Within LDA, GeSSe [P3m1] (-1.5% uniaxial strain along [0001]) is found to have an atomic volume of 19.8 Å3/atom. GeS (germanium(II) sulfide) [R3m] was studied in r2SCAN (remark: doubtful: it relaxed to a cell whose proportions differ from the given one's by over 8%), where its electron band mass equals 0.27 mₑ. Within PBE+D3(BJ), 1T-stannic sulfide is found to have an atomic volume of 22.5 Å3/atom. CdZrO3 (cadmium zirconate) [R-3] was studied in PBEsol, where its directionally averaged long-wavelength refractive index equals 2.212 and its linear birefringence (e-ray index minus o-ray index) equals -0.114. Within PBE, Lu [P63/mmc] is found to have a mean density of states in a window of roughly ±0.2 eV centred on EF of 1.729 states/eV per atom and an avg. Fermi velocity vF of 2.909 10⁵ m/s. A15 Zr3Au [Pm-3n] was studied in r2SCAN, where its mean density of states in a window of roughly ±0.2 eV centred on EF equals 0.945 states/eV per atom. Within rev-vdW-DF2, LaScO3 (lanthanum scandium oxide) [P-6m2] is found to have an orientationally averaged effective hole mass (harmonic average) of 1.554 mₑ. Within PET-OMAD-S (machine-learned potential), Sr5CaN2Bi2 [I4/mmm] is found to have a transverse elastic wave velocity in the polycrystal of 2.718 km s⁻¹ and a Debye characteristic temperature from elastic data of 297.2 K. Cs2NaVCl6 [Fm-3m] was studied in LDA, where its net magnetic moment μ equals 0.20 μB per atom. CrSi2 (chromium disilicide) [P6_422] was studied in PBEsol, where its arithmetic mean of the Voigt and Reuss shear moduli equals 167.2 GPa, its isotropic Young's modulus in the Voigt–Reuss–Hill (VRH) scheme equals 396.9 GPa, its elastic stiffness constant C11 equals 434.5 GPa, its elastic stiffness constant C12 equals 73.63 GPa and its elastic stiffness constant C13 equals 111.9 GPa. Experiment gives it a shear modulus of 147 GPa, a Young's modulus of 354.6 GPa (single crystal), a C11 of 372.2 GPa (single crystal), a C12 of 45.3 GPa (single crystal) and a C13 of 82.6 GPa (single crystal). NaCl-type calcium monoselenide was studied in PBE, where its orientationally averaged effective hole mass (harmonic average) equals 0.402 mₑ. MgTe [Cmc21] was studied in PBEsol, where its lattice parameter a equals 4.568 angstrom, its lattice parameter b equals 7.895 angstrom, its lattice constant c equals 7.412 angstrom, its D_calc equals 3.775 g/cc, its avg. NN distance rNN equals 2.788 angstrom and its mean Te–neighbor distance (4 nearest neighbors) equals 2.789 angstrom. Measurements on MgTe (hexagonal, P63mc) find a density of 3.86 g/cm³. Within PBEsol, CuAg3I4 [P-43m] is found to have an orientationally averaged effective hole mass (harmonic average) of 0.382 mₑ, an arithmetic mean of the Voigt and Reuss shear moduli of 8.08 GPa, an isotropic Young's modulus in the Voigt–Reuss–Hill (VRH) scheme of 22.61 GPa, a maximum zone-centre vibrational frequency of the computational cell of 139.4 cm⁻¹, an excess enthalpy over a mechanical mixture of F-43m CuI and F-43m AgI of 4.892 meV atom⁻¹ and a Poisson's ratio (Voigt–Reuss–Hill average) of 0.399. cubic boron monoarsenide (uniaxially strained by +1.5% along [111]) was studied in PBE+D3(BJ), where its atomic volume equals 13.7 Å3/atom. When unstrained BAs (F-43m) is measured, the volume is 13.63 Å³/atom (diffraction). ordered In0.5Al0.5N [P3m1] was studied in PET-OMAD-S (machine-learned potential), where its direction-averaged lattice contribution to the thermal conductivity at 300 K equals 78.36 W m⁻¹ K⁻¹, its 300 K lattice thermal conductivity (LTC) transverse to the c axis equals 87.02 W m⁻¹ K⁻¹, its c-axis lattice thermal conductivity at 300 K equals 61.03 W m⁻¹ K⁻¹ and its direction-averaged lattice contribution to the thermal conductivity at 300 K with every element isotopically pure equals 79.26 W m⁻¹ K⁻¹. Within AM05, wolframite indium orthotantalate (keeping the YTaO4 lattice) is found to have an orientationally averaged effective hole mass (harmonic average) of 3.008 mₑ.